Computed values

According to PBE, a 2D form of ZrSnSSe3 (uniaxially strained by +3.6% along a shortest lattice vector) has a uniaxial stress (tension positive) of 1.393 N/m.
At the r2SCAN+D3(BJ) level, TlGaNP in R3m (at 3 GPa) shows a cell volume per atom of 17 Å^3/atom.
At the LDA level, a 2D form of CdHgBr4 (same cell size and shape as CdHgCl4) shows a computed band gap of 2.3 eV.
At the PBEsol level, Hf2Ti2NbN5 in Cm, #8 (under uniaxial strain of -1% in the [001] direction) shows a maximum first-shell bond length around nitrogen of 2.276 Å and an average transverse strain of 0.226 %.
According to PBE, Co2NiC in I-42m has a maximum site-projected spin moment of 1.450 μB.
According to rSCAN, WReTe4 in P-6m2, #187 has a density of electronic states g(E) within roughly 0.2 eV on either side of the Fermi level of 0.534 states/eV per atom.
According to PBE, GeY2S4 in I-4m2, #119 (under uniaxial strain of +2.25% in the [001] direction) has an energy difference ΔE with respect to the unstrained lattice of 3.868 meV/atom and a σ (uniaxial, tension positive) of 2.302 GPa.
According to HSE06, rutile SnO2 in P42/mnm (+1.6% uniaxial strain along [001]) has a computed band gap of 2.7 eV. As measured, SnO2 (P42/mnm) has a band gap of 3.7 eV (n-type).
At the GLLB-SC level, GeSi5N8 in F-43m shows a computed band gap of 5.7 eV.
According to PBE0@PBE, a 2D form of WMo2S4TeSe (in-plane strain: +1.5%, biaxial) (remark: doubtful) has an ionisation energy of 5.8 eV.
At the PBEsol level, TbCuIn in P-62m, #189 (biaxial ε_∥ = -1.5%, (0001) plane) shows a total magnetic moment per atom of 2.0 μB per atom.
According to LDA, a 2D form of germanium monoselenide (uniaxially strained by +1.5% along a shortest lattice vector) has an ionisation energy of 4.5 eV.
According to PBEsol, SnSiO4 in Cmmm, #65 (remark: without LO-TO splitting) has an ω_max(Γ) of 827 cm⁻¹.
According to LDA (VWN), SnSi3O8 in C2/m, #12 has an effective mass of electrons of 0.39 m0.
At the LDA level, Au2CdGeO4 in P-3m1, #164 shows a density of electronic states g(E) within roughly 0.2 eV on either side of the Fermi level of 0.558 states/eV per atom.
According to PBE, AgCuSn2 in P-3m1, #164 has a lowest zone-centre optic mode frequency (negative when imaginary) of 88.03 cm⁻¹.
According to LDA, Ti2WMoSi4 in Pm, #6 (biaxial ε_∥ = +3%, (001) plane) has a density of electronic states g(E) within roughly 0.2 eV on either side of the Fermi level of 0.434 states/eV per atom, an energy difference ΔE with respect to the unstrained lattice of 25.46 meV/atom and a mean in-plane stress (negative in compression) of 9.490 GPa.
At the SCAN level, Ta3C2 in R3m, #160 shows a cell volume per atom of 13 Å^3/atom.
At the PBE level, LiCaPb2 in F-43m (on the lattice of LiCaIn2) shows a computed band gap of 0.0 eV.
According to PBE0@PBE, InGaN2 in Cm, #8 (+3.6% [100]/[010] shear strain) has a computed direct gap E_g,dir of 2.047 eV. When In0.5Ga0.5N (alloy, wurtzite, P63mc) is measured, the band gap is 1.75 eV (film, 295 K, optical absorption).
According to PBE, TiMo2SnSe8 in C2/m, #12 (under uniaxial strain of -3% in the [001] direction) has a computed band gap of 0.0 eV.
At the PBE level, A15 Mo3Ga shows a cell volume per atom of 15 Å^3/atom. In experiments on it, the volume is 15.05 Å³/atom (35 K, diffraction).
According to PBE, Mo5Ge3 in P63/mcm, #193 has a density of electronic states g(E) within roughly 0.4 eV on either side of the Fermi level of 0.870 states/eV per atom.
According to PET-OMAD-S (machine-learned potential), SiGe in P3m1, #156 has a lowest zone-centre optic mode frequency (negative when imaginary) of 66.22 cm⁻¹.
At the PBE level, Pt2Si3 in P63/mmc, #194 (+2.4% biaxial strain parallel to (0001), zero out-of-plane strain) (remark: without LO-TO splitting) shows an ω_max(Γ) of 307 cm⁻¹.
According to PBEsol, germanium carbide in Pnnm, #58 (remark: without LO-TO splitting) has an ω_max(Γ) of 994 cm⁻¹.
At the PBEsol level, Ca3Ag3P2As in P-6, #174 (under uniaxial strain of -3% in the [1-100] direction) shows a lattice constant a of 6.844 Å, a c of 4.210 Å, a calculated density of 5.545 g/cc, a ⟨d_NN⟩ of 2.701 Å, a min. Ag–1NN distance of 2.573 Å and a maximum first-shell bond length around silver of 3.337 Å.
At the PBE level, Zr2NbN3 in I4/mmm (+0.5% uniaxial strain along [001]) shows an average transverse strain of -0.080 %.
According to PBE, LaMnCo in Imma, #74 (biaxial ε_∥ = -3%, (001) plane) has a cell volume per atom of 17 Å^3/atom.
At the SCAN level, monoclinic hafnium dioxide in P21/c, #14 (remark: doubtful) shows an orientationally averaged effective hole mass (harmonic average) of 2.539 m0.
At the r²SCAN level, tetragonal SRO in I4/mcm, #140 shows a heat of formation of -2.1 eV atom⁻¹.
At the PET-OMat-S (machine-learned potential) level, Co4NiSi10 in I4/m, #87 (biaxial ε_∥ = -1.5%, (001) plane) shows a cell volume per atom of 13 Å^3/atom.